Calculated properties

Compound; Space group; System; Theory; Remark; Result; lab value
KCd4La; #216; -; AM05; doubtful: it includes the strain energy of another functional's geometry; formation energy -0.1 eV per atom; -
rock-salt BAs; -; -; revTPSS; -; formation energy 0.8 eV per atom; -
CsN2; I4/mmm; on the lattice of CsO2; PET-OMAD-S (machine-learned potential); -; lowest optical phonon at the zone centre (negative if imaginary) 164.6 cm⁻¹; -
zinc-blende AlP; #216; -; DFT (PBE); -; theoretical band gap 1.6 eV; band gap = 2.45 eV (300 K, indirect)
ScGaAlN3; #156; -; PET-OMat-S (machine-learned potential); -; "shear modulus (Hill average) 72.48 GPa; Young's modulus (Hill average) 188.6 GPa; elastic constant C11 285.5 GPa; elastic constant C12 97.28 GPa; elastic constant C13 80.47 GPa; elastic constant C33 333.2 GPa"; -
TiVHg; #107; cell parameters taken from ScVHg; DFT (PBE); -; net magnetic moment 0.2 μB per atom; -
HCoO2; #58; -; HSE03; -; theoretical smallest direct gap 3.595 eV; -
La4C2N5; #12; cell parameters taken from La4B2N5; DFT (PBEsol); -; "mean distance to the nearest neighbour 1.932 Å; mean distance from the C site to its 2 nearest neighbours 1.422 Å"; -
Sc2AgTiN4; #187; -; PET-OMAD-S (machine-learned potential); -; volume 13 Å³ per atom; -
Y2ScInN4; #8; -; DFT (PBEsol); -; theoretical smallest direct gap 1.296 eV; -
alpha-LiAlO2; -; -; rigid-ion Morse (force field); -; volume 8 Å³ per atom; LiAlO2 (P41212): volume = 10.52 Å³/atom (diffraction)
Ba2CaZr3O9; #164; -; r2SCAN meta-GGA; -; theoretical band gap 3.8 eV; -